Calculated properties

According to vdW-DF2, Na2IrNi (R3m) has a mean atomic volume of 20 Å³/atom. At the HSE06 hybrid DFT level, Pt2Mo-type VNi2 (Immm) (-0.8% biaxial strain in the (010) plane) shows a mean atomic volume of 11 Å³/atom. Experimentally, unstrained VNi2 (Immm) has a volume of 11.57 Å³/atom (diffraction). At the HSE06 hybrid DFT level, Hf2ZrMoSi2 (#42) shows a mean atomic volume of 17 Å³/atom. At the SG4 level, TiPtCu (#129) shows a mean atomic volume of 14 Å³/atom. At the SevenNet-l3i5 (machine-learned potential) level, Ti6O (#162) shows a mean atomic volume of 15 Å³/atom. In the lab, Ti6O (P-31m) shows a volume of 15.43 Å³/atom (diffraction). At the MS0 level, K2CdBr2Cl2 (#12) (-2.25% biaxial strain in the (001) plane) shows a mean atomic volume of 30 Å³/atom. According to r2SCAN meta-GGA, GaN (P42/mnm) has a mean atomic volume of 12 Å³/atom. When GaN (P63mc) is measured, the volume is 11.52 Å³/atom (diffraction). At the r2SCAN meta-GGA level, Cs2SF4Cl2 (#87) shows a mean atomic volume of 28 Å³/atom. According to HISS+SOC, Rh4Bi4Se3S (R3) (+1.6% uniaxial strain along [11-20]) has a mean atomic volume of 21 Å³/atom. At the r2SCAN meta-GGA level, Ag3AuSn2 (#164) shows a mean atomic volume of 20 Å³/atom. According to MACE-MPA-0 (machine-learned potential), CuAuSn (#139) has a mean atomic volume of 19 Å³/atom. At the vdW-DF2 level, 3R-WSe2 (R3m) shows a mean atomic volume of 23 Å³/atom. As measured, WSe2 (P63/mmc) has a volume of 20.15 Å³/atom (diffraction).